Calculated properties

We ran r²SCAN on GdScGe (I4/mmm) and found that its largest local moment is 7.32 μ_B, its volume magnetization μ$_{0M}$ is 1.32 T, its magnitude of the spin polarisation P at the Fermi energy is 62 % and its E(lowest non-FM order) − E(FM) is 60 meV per magnetic atom. Measurements on it find a saturation moment per atom of 2.467 μB (magnetization at 70 kOe). We ran r²SCAN on Zr4TlC2 (Cmcm) and found that its volumetric mass density is 8.05 g/cm^3, its formation energy ΔE$_{cp}$ relative to the most competing phases is 91 meV/atom, its atomisation energy per atom is 6.38 eV per atom and its total DOS at the Fermi energy is 0.46 per eV per atom.